First-principles data

Ge dangling bond back-bonded to three Si atoms near the SiO2/relaxed Si0.75Ge0.25(001) interface, 0.5 Å into the Si0.75Ge0.25 from interface 2, total charge +1, reaction: Ge-H + H on an anion → bare Ge + H2 by r2SCAN meta-GGA (remark: one path at one site in one model; only H's modes are counted; the same calculation in HSE06 missed its lab check) -> zero-point vibrational energy (ZPVE) correction to the forward barrier height, with H -0.109 eV, ZPE correction to the forward barrier (D) -0.077 eV, ZPE(transition state) − ZPE(final state) for hydrogen 0.060 eV, zero-point contribution to the barrier of the back reaction with deuterium 0.043 eV, zero-point energy contribution to ΔE of reaction, with hydrogen -0.169 eV, zero-point energy correction to the reaction energy, with deuterium -0.120 eV
monoclinic (P21/c) Hf0.25Zr0.75O2 with Ba on 6.25% of the cation sites and compensating vacancies on 3.12% of the O sites, stress-free, one quasi-random Zr23Hf7Ba2O62 cell by r2SCAN+rVV10 -> density 6.795 g/cm³, ω_eff of the polar phonons 333 cm^-1
low-density a-InGaZnO4 (ρ = 5.24 g/cm³), O atom (bonded to 2 Ga and 1 Zn; 2.46 Å from the defect) at an O vacancy (charge +2; the missing O was bonded to 1 In and 2 Zn; nearest metals Zn at 2.2 Å, In at 2.4 Å, Zn at 3.0 Å, Ga at 3.1 Å and Ga at 3.2 Å) by LAK on r2SCAN geometries (remark: such values missed their lab check; a learned potential made the glass) -> ¹⁷O NMR quadrupolar coupling parameter C_Q 3.94 MHz
amorphous In-Ga-Zn oxide (In:Ga:Zn = 3:1:2), Ga atom (bonded to 5 O; to 4 O without the defect; 3.86 Å from the defect) at interstitial H (charge -1; as a hydroxyl; nearest metals Ga at 2.4 Å, In at 2.6 Å, Zn at 2.7 Å, In at 2.7 Å and In at 2.9 Å) by r2SCAN meta-GGA (remark: not checked against measurements; a learned potential made the glass; metals trap two of the electrons, and in HSE06 such forms are almost never as stable as charge +1; includes a lasting rearrangement of the glass; without the cell's charged background, about 0.2 eV higher per unit of positive charge; with the core hole its sign may differ) -> Ga 1s binding energy shift in the initial-state approximation, relative to the Ga mean in the pristine film -0.28 eV, Ga 1s binding energy shift in the initial-state approximation, relative to the same atom without the defect -0.06 eV
cyclic C(CO)CHCHCHCH adsorbed on the Rh(211) surface by detailed balance with unit sticking on rev-vdW-DF2 (remark: this method missed its lab check on binding energies) -> desorption rate constant at 200 °C, log10(k/s⁻¹) -20.7, desorption rate constant at 300 °C, log10(k/s⁻¹) -13.7, desorption rate constant at 400 °C, log10(k/s⁻¹) -8.9
Co_5 on clean monoclinic HfO2(-111), unreacted with the surface by DFT (PBEsol) (remark: the same calculation in r2SCAN+rVV10 missed its lab check; the flat form isn't level) -> energy of the heaped or upright form less the flat-lying form -0.08 eV
a-In–Ga–Zn–O with cation ratio In:Ga:Zn = 1:2:1, O atom (bonded to 2 In and 1 Ga; 3.81 Å from the defect) (the higher in shift of 2 such) at an O vacancy holding two H (charge 0; as two H on metals; the missing O was bonded to 3 In; nearest metals In at 2.1 Å, In at 2.1 Å, In at 2.1 Å, Ga at 3.2 Å and Zn at 3.7 Å) by r2SCAN meta-GGA (remark: not checked against measurements; a learned potential made the glass; with the core hole its sign may differ) -> O 1s binding energy shift in the initial-state approximation, relative to the O mean in the pristine film -0.15 eV, O 1s binding energy shift in the initial-state approximation, relative to the same atom without the defect 0.12 eV
W(NtBu)2(NMe2)2 adsorbed on amorphous Si3N4 with 4.3 NH2 and 4.3 NH per nm², coverage 0.43 per nm², intact by HSE06-D3//r2SCAN+rVV10 (remark: not checked against measurements; partly dissociated, with a bond stretched by over 18%; one small patch, and a learned potential made the glass; the surface is metastable, as it has a lower form; a bond of the surface opens) -> Ead (negative values indicate attraction to the surface) -1.55 eV
bare Cu(111) surface relative to amorphous HfO2 with 6.7 OH nm⁻², initial uptake of tetrakis(tert-butoxo)hafnium after the inhibitor 3-hexyne (100 Pa; a full layer wherever it stays), precursor at 10 Pa by transition-state theory on r2SCAN+rVV10 (no better than guessing on published processes) (remark: this method missed its lab check on sticking probabilities; first steps on ideal surfaces, not a film's selectivity; one patch of a glass that a learned potential made; this approach missed its lab check on selectivity; uptake on Cu(111) is rough) -> log10(R_Cu(111)/R_HfO2) for uptake at 250 °C -22.6, log10(R_Cu(111)/R_HfO2) for uptake at 350 °C -20.4
atomic Cl adsorbed on Ir(111) precovered with 5.8 CO per nm², 1.03 nm² cell by RPBE//rev-vdW-DF2 (remark: the same calculation in rev-vdW-DF2 missed its lab check on clean surfaces) -> adsorption energy, with more negative values meaning stronger binding -2.34 eV, ΔE_ads relative to the clean surface (positive = weaker adsorption) 0.23 eV
initially bare amorphous Al2O3, after adsorbing 5.4 HF per nm², 1.11 nm² cell by rev-vdW-DF2//r2SCAN+rVV10 (remark: a rebuilt layer, which a real surface needn't reach; one patch of a glass that a learned potential made; the slab may be too thin) -> vacuum-level shift ΔE_vac from the unmodified surface, with the slab-interior potential as reference -0.88 eV
elementary step SiBr3I* + * → SiBr3* + I* on TaSi2(10-12) with Si termination by r2SCAN+rVV10//rev-vdW-DF2 (remark: not checked against measurements; the surface itself rearranges) -> ΔEr (each adsorbed species calculated separately) -1.59 eV
[Ru(C4H3O4)(OH)(H2O)4]⁺ in aqueous solution, octahedral, doublet, ligand bound by 1 carboxyl O, protonated at carboxyl O; ligand, in any protonation state: maleate by B3LYP-D4/C-PCM with no outer waters -> ruthenium–carboxyl oxygen bond length 2.029 Å, Ru–O(hydroxo) bond length 1.923 Å, shortest Ru–OH2 bond length 2.093 Å, Ru–H2O bond length (max) 2.137 Å
amorphous In-Ga-Zn oxide (In:Ga:Zn = 3:1:1), O atom (bonded to 2 In and 1 Zn; 3.55 Å from the defect) at an O vacancy (charge +2; the missing O was bonded to 2 In and 1 Zn; nearest metals In at 2.6 Å, In at 2.6 Å, Zn at 2.9 Å, Ga at 3.1 Å and In at 3.5 Å) by r2SCAN meta-GGA (remark: such values missed their lab check; a learned potential made the glass; includes a lasting rearrangement of the glass) -> ¹⁷O NMR quadrupolar coupling parameter C_Q 5.07 MHz, asymmetry ηQ of the quadrupole coupling tensor 0.66
hydrogenated amorphous silicon-carbon alloy (a-SiC:H) with 42 at.% H (model composition Si40C44H60), reaction Si-C + NH3 → Si-NH2 + H-C of one molecule with one Si-C bond, at one 1.9 Å bond picked as typical, with the attacked Si bonded to 4 C, and the leaving C to 2 H and 2 Si at angles of 106°, 108° and 109° to the bond by PBE0-D3(BJ) on r2SCAN+rVV10 geometries (remark: the same calculation in r2SCAN+rVV10 missed its lab check on reaction energies; the glass is a bond-switching model) -> energy of the product minus that of the free molecule plus the empty glass 1.73 eV
rhombohedral TiZrPb2O6 [R3m], H interstitial by HSE06 hybrid DFT (remark: a lower state may be missing; a charge may not be stable) -> emission FWHM at 300 K for hole capture in charge state 0 0.64 eV
gas-phase electron-impact dissociative ionization GeH2(PH3) + e⁻ → PH3⁺ + GeH2 + 2e⁻ by B2GP-PLYP-D3(BJ)//ωB97X-D3(BJ) (remark: not checked against measurements) -> minimum energy thermochemically required for the reaction at 0 K 10.57 eV
bare NiAl(110), C atom (in CF; bonded to F, and to 2 Ni and 2 Al of the surface) of reacted CF2 (split into CF (on Al and Ni) and F (on Al)), coverage 1.08 per nm² by r2SCAN+rVV10 (remark: other products may be lower) -> d(C–F) 1.38 Å, bond length between adsorbate C and surface Ni 1.90 Å, bond length between adsorbate C and surface Al 2.15 Å, height z (z = 0 at the top heavy atom of the adsorbate-free surface) 0.9 Å
gas-phase reaction WCl5 → WCl4 + Cl by a collision-limit estimate on ωB97M(2)//PBE0-D3(BJ) (remark: not checked against measurements; spin-orbit coupling is treated only roughly) -> log10(k∞,max/s⁻¹) at 200 °C -12.9, log10(k∞,max/s⁻¹) at 300 °C -7.8, log10(k∞,max/s⁻¹) at 400 °C -4.2
Heusler ScCu2Ga [Fm-3m] by RPBE -> a 6.269 Å [experiment: a = 6.158 Å (diffraction)]
MoO2F2 + SiH3N(CH3)2 → MoO2(N(CH3)2)F + SiH3F (ligand exchange, gas phase) by ωB97X-D3(BJ) -> reaction entropy ΔSr (298 K, 1 bar) -11.1 J/(mol K), ΣZPE(products) − ΣZPE(reactants) 0.3 kJ mol⁻¹
clean Ru(0001), acetone adsorbed, 1.01 nm² cell, gas at 10 Pa by transition-state theory on rev-vdW-DF2//r2SCAN+rVV10 (remark: this method missed its lab check on desorption) -> base-10 logarithm of the equilibrium fractional coverage of the intact adsorbate at 250 °C, without reactions -4.3
gas-phase dissociation InMe(NiPr2) → InMe + NiPr2 by B2GP-PLYP-D3(BJ)//ωB97X-D3(BJ) (remark: not checked against measurements) -> bond dissociation energy (BDE) at 0 K 1.08 eV
TiN(111), with a full layer of O in the places of the next N, and H on one O in three, Cl atom (bonded to Al; accepting an H bond from O; one of 3 alike) of intact adsorbed AlCl3, coverage 1.08 per nm² by RPBE ΔSCF on r2SCAN+rVV10 geometries (remark: not checked against measurements; an idealized termination) -> chemical shift of the chlorine 2p3/2 binding energy relative to chlorine bonded to aluminum in AlCl3 vapour, corrected by adding the work function of the adsorbate-free surface -3.39 eV
cubic Si [Fd-3m], interstitial sodium at an intrinsic stacking fault on the (111) plane, charge +1 by r2SCAN (VASP) -> Bader charge of Na at the lowest-energy site in the fault 0.8 e, distance from Na to its nearest Si neighbour at the most energetically favourable site in the fault 2.629 Å, Bader charge on Na in the bulk-like region far from the fault 0.8 e, smallest sodium–silicon separation well away from the fault 2.499 Å
tetragonal BePd2 [I4/mmm] by PBEsol + Boltzmann transport (remark: the same calculation in r2SCAN missed its lab check) -> λa at 295 K, electron mean free path from (ρλ)_a/ρph,a 27.1 nm, λc at 295 K, electron mean free path from (ρλ)_c/ρph,c 19.2 nm, current-weighted electron mean free path along the a axis at 295 K 30.3 nm, current-weighted electron mean free path along the c axis at 295 K 21.1 nm
a-In–Ga–Zn–O with cation ratio In:Ga:Zn = 1:3:6, Ga atom (bonded to 4 O; 2.91 Å from the defect) at interstitial H (charge +1; as a hydroxyl; nearest metals Ga at 2.3 Å, Zn at 2.5 Å, In at 2.6 Å, In at 2.9 Å and Ga at 2.9 Å) by LAK on r2SCAN geometries (remark: such values missed their lab check; a learned potential made the glass) -> ⁷¹Ga quadrupolar coupling constant C_Q -21.9 MHz
reaction [In(H2O)6]³⁺ + C4H4O5²⁻ ⇌ [In(C4H4O5)(H2O)3]⁺ + 3 H2O in aqueous solution, ligand, in any protonation state: L-malate by ωB97M-V/SMD//B3LYP-D4 with 12 explicit outer waters (remark: this method missed its lab check; the method's mean absolute error on like measurements is 1.8 log units) -> log10 of the complex formation constant at 25 °C 8.9, standard Gibbs free energy change for the reaction at 25 °C -50.7 kJ mol⁻¹
gas-phase reaction Hf(NMe2)4(NCMe) → Hf(NMe2)4 + MeCN, NCMe: acetonitrile by PBE0-D3(BJ) (remark: not checked against measurements) -> enthalpy of bond dissociation at 298 K 26.1 kJ mol⁻¹, ΔrS(298 K, 1 bar) 147 J/(mol K)
MgO [Fm-3m], P on O's site, charge +1, spin 1, about D3d symmetry, nucleus: P with 6 Mg at 2.35 Å, part of the defect and with the most spin by PBEsol on HSE06 geometries (remark: the isotropic part lacks core polarization; in a test radical the isotropic part was over 25% off the all-electron value) -> A_iso(³¹P) 50.4 MHz, ³¹P anisotropic hyperfine coupling constant b (A∥ = a + 2b) -118 MHz
AlN(10-10) with full NH2 coverage of the surface Al sites and full H coverage of the surface N sites (one per site), reaction N-AlEt2* + NH3 + NH3 → N-AlEt(NH2)* + C2H6 + NH3 (co-reactant's ligand exchange; following N-H* + AlEt3 → N-AlEt2* + C2H6; the grafted Al is bonded to one N and one NH2 of the surface), 0.93 nm² cell by r2SCAN+rVV10 -> TS distance between the H and N atoms that become bonded 1.05 Å, TS distance between the H and C atoms that become bonded 1.60 Å, TS distance between the Al and N atoms that become bonded 1.89 Å, TS bond length of the shorter of the two N–H bonds that are cleaved 1.18 Å, TS bond length of the longer of the two N–H bonds that are cleaved 1.83 Å, R(Al-C) in the transition-state geometry, bond broken 2.33 Å
gas-phase reaction La(NEtMe)3 + NH3 → La(NH2)(NEtMe)2 + HNEtMe by ωB97M-V//PBE0-D3(BJ) (remark: not checked against measurements; the saddle lies below the separated products; the reactants first form a complex; the barrier from the reactants' complex may be much higher) -> apparent enthalpy barrier of the single step at 298 K, relative to infinitely separated reactants -38.4 kJ mol⁻¹, activation Gibbs energy ΔG‡ at 298 K and 1 bar for a single step, with separated reactants as the zero of energy 5 kJ mol⁻¹, activation Gibbs energy ΔG‡ at 500 K and 1 bar for a single step, with separated reactants as the zero of energy 37 kJ mol⁻¹, activation Gibbs energy ΔG‡ at 700 K and 1 bar for a single step, with separated reactants as the zero of energy 67 kJ mol⁻¹